DFT results

We ran PBEsol on the Al<sub>i</sub><sup>×</sup> defect in BaPt<sub>4</sub>Al<sub>6</sub> in No. 187 (33-atom supercell, referenced to the pure elements) and found that its defect formation enthalpy ΔH<sub>f</sub> is 2.54 eV.
When Au3Sb2 in Pbam is calculated with HSE06 (remark: doubtful), the DOS within ~0.2 eV of E<sub>F</sub> is 0.317 states/eV per atom.
We ran HISS on In5NP4 in I-4 and found that its calculated largest E<sub>g</sub> near the Fermi energy is 1.340 eV and its calculated E<sub>gap</sub> (HOMO-LUMO) is 1.340 eV.
We ran r²SCAN on the Pb<sub>Mg</sub> defect in MgWPt<sub>2</sub> in No. 123 (1 out of 8) and found that its lattice constant a is 2.808 Å, its c lattice constant is 7.970 Å, its mean dopant–neighbour distance over the 12 closest atoms is 2.890 Å and its relative change in volume per atom is 1.683 %.
We ran MS-B86bl on OsRuFe<sub>2</sub>P<sub>4</sub> in No. 6 and found that its heat of formation is -0.44 eV/atom.
When undoped BiTaO4 (P-1) is measured, the band gap is 3.06 eV (powder, UV-vis diffuse reflectance). When the Ga<sub>Bi</sub> defect (site 1 of 2) in BiTaO<sub>4</sub> (bismuth tantalate) in No. 2 (1 out of 4) is calculated with r2SCAN+rVV10, the calculated largest E<sub>g</sub> near the Fermi energy is 3.508 eV and the calculated E<sub>gap</sub> (HOMO-LUMO) is 3.508 eV.
When Ca3Y in P4/nmm is calculated with WC, the DOS within ~0.2 eV of E<sub>F</sub> is 1.360 states/eV per atom.
We ran OFR2 on the Ta<sub>Te</sub> defect in Fr<sub>4</sub>TeO<sub>5</sub> in No. 79 (1 out of 4) and found that its total magnetic moment per cell is 1 Bohr magnetons.
When substitutional mercury on the cadmium site in double perovskite WCdBa<sub>2</sub>O<sub>6</sub> in Fm-3m, No. 225 (1 in 4) is calculated with r²SCAN, the lattice constant a is 8.388 Å, the mean dopant–neighbour distance over the 6 closest atoms is 2.290 Å and the relative change in volume per atom is 0.898 %.
Experimentally, Ge2Sb2SeTe4 (alloy, R-3m) has a band gap of 0.59 eV (film, FTIR reflectance and ellipsometry). When the Ge<sub>2</sub>Sb<sub>2</sub>SeTe<sub>4</sub> (010) surface in No. 8 (11.8 Å slab) is calculated with HSEsol, the calculated minimum direct energy gap is 1.188 eV.
We ran vdW-DF3-opt1 on BeCdSnSiP<sub>4</sub> in No. 82 and found that its heat of formation is -0.18 eV/atom.
We ran PBEsol on VGa<sub>2</sub>Al<sub>8</sub> in No. 2 and found that its Debye temperature from elastic constants is 444.4 K.